r2SCAN gives Ta$_{6}$Si$_{3}$B [P6$_{3}$/mcm] a ΔH$_{f}$ of -0.2 eV atom⁻¹. r2SCAN+rVV10 gives Hf$_{2}$ON$_{2}$ [Pnma] a density ρ of 12.23 g/cc, an energy relative to competing phases of 87 meV per atom and an energy of cohesion of 7.61 eV atom⁻¹. In experiments on VO(AsO4) (P21/c), the volume is 11.92 Å³/atom (298 K, diffraction). r2SCAN predicts that VO(AsO$_{4}$) [P4/n] has a volume of 12 Å^3/atom. r2SCAN+U+rVV10 predicts that CoMn2O4 [I41/amd] has a volume of 11 Å^3/atom.